Q: What does r2SCAN+rVV10 give for Si1 Te4 V2 (space group No. 2)?
A: The maximum on-site magnetic moment is 1.25 μ_B, the saturation magnetization is 0.00 T and the energy change from FM to the most stable non-FM ordering is -83 meV per magnetic atom.

Task: estimate the r²SCAN result for SrLaCuGaO5 (space group Cm).
Answer: maximum on-site magnetic moment 0.50 μ_B, saturation magnetization 0.00 T and energy change from FM to the most stable non-FM ordering -85 meV per magnetic atom

Q: What does r²SCAN give for La1 Mg2 Ni9 (space group No. 166)?
A: The maximum on-site magnetic moment is 0.45 μ_B, the saturation magnetization is 0.23 T, the absolute value of the spin polarization at E_F is 50 % and the energy change from FM to the most stable non-FM ordering is 12 meV per magnetic atom.

Q: What does r²SCAN give for Cr5 Te6 (space group No. 148)?
A: The maximum on-site magnetic moment is 3.70 μ_B, the saturation magnetization is 0.77 T, the absolute value of the spin polarization at E_F is 100 % and the energy change from FM to the most stable non-FM ordering is 74 meV per magnetic atom.
Experimentally, Cr5 Te6 (phase not stated) has an ordered moment of 2.7 μB (for Cr, neutron diffraction).

Task: estimate the r²SCAN result for Ca2Bi2O7 (space group Fd-3m) (remark: the magnetic order is undecided).
Answer: maximum on-site magnetic moment 0.11 μ_B, saturation magnetization 0.01 T and absolute value of the spin polarization at E_F 83 %

Task: estimate the r2SCAN+U result for Ca7 Cu16 Ni1 O32 (space group No. 3) (remark: the magnetic order is undecided).
Answer: maximum on-site magnetic moment 1.69 μ_B, saturation magnetization 0.04 T and energy change from FM to the most stable non-FM ordering -1 meV per magnetic atom

Q: What does r²SCAN give for Au2 Mn1 V1 (space group No. 99)?
A: The maximum on-site magnetic moment is 3.84 μ_B, the saturation magnetization is 0.19 T and the absolute value of the spin polarization at E_F is 31 %.

Q: What does r²SCAN give for Cs3Na2Ti8O18 (space group Cm)?
A: The maximum on-site magnetic moment is 0.22 μ_B, the saturation magnetization is 0.03 T, the absolute value of the spin polarization at E_F is 97 % and the energy change from FM to the most stable non-FM ordering is 7 meV per magnetic atom.

Task: estimate the r²SCAN result for Cu3 Nb2 O8 (space group No. 2).
Answer: maximum on-site magnetic moment 0.66 μ_B, saturation magnetization 0.00 T and energy change from FM to the most stable non-FM ordering -11 meV per magnetic atom
Experiment gives it an ordered moment of 0.89 μB (for Cu, the larger of two copper sites' moments, at 1.6 K, by neutron diffraction, on a powder).

Q: What does r2SCAN+rVV10 give for B1 N1 Ni1 Th1 (space group No. 129)?
A: The maximum on-site magnetic moment is 0.34 μ_B, the saturation magnetization is 0.00 T, the absolute value of the spin polarization at E_F is 0.00 % and the energy change from FM to the most stable non-FM ordering is -5 meV per magnetic atom.

Task: estimate the r²SCAN result for Fe2 Hg1 Ru1 (space group No. 132).
Answer: maximum on-site magnetic moment 2.90 μ_B, saturation magnetization 1.33 T, absolute value of the spin polarization at E_F 20 % and energy change from FM to the most stable non-FM ordering 57 meV per magnetic atom

Task: estimate the r2SCAN+U result for Y11CuW12O48 (space group P1) (remark: the magnetic order is undecided).
Answer: maximum on-site magnetic moment 0.61 μ_B, saturation magnetization 0.13 T and energy change from FM to the most stable non-FM ordering -8 meV per magnetic atom

Q: What does r2SCAN+U+rVV10 give for Ni3(Se2O7)(SeO4)2 (space group C2/m)?
A: The maximum on-site magnetic moment is 1.72 μ_B, the saturation magnetization is 0.00 T and the energy change from FM to the most stable non-FM ordering is -8 meV per magnetic atom.

Q: What does r2SCAN+U give for ilmenite-type manganese metastannate?
A: The maximum on-site magnetic moment is 4.21 μ_B, the saturation magnetization is 0.00 T and the energy change from FM to the most stable non-FM ordering is -13 meV per magnetic atom.

Task: estimate the r²SCAN result for dimanganese arsenide (Mn₂As) (space group No. 129) (remark: the magnetic order is undecided).
Answer: maximum on-site magnetic moment 3.99 μ_B, saturation magnetization 0.00 T, absolute value of the spin polarization at E_F 0.00 % and energy change from FM to the most stable non-FM ordering -121 meV per magnetic atom
In the lab, Mn2As (P4/nmm) shows an ordered moment of 3.5 μB (tetragonal, for Mn, 290 K, Mn II site).

Q: What does r²SCAN give for In1 Mg1 Ni1 O6 Rh1 (space group No. 146)?
A: The maximum on-site magnetic moment is 1.01 μ_B, the saturation magnetization is 0.00 T, the absolute value of the spin polarization at E_F is 100 % and the energy change from FM to the most stable non-FM ordering is 24 meV per magnetic atom.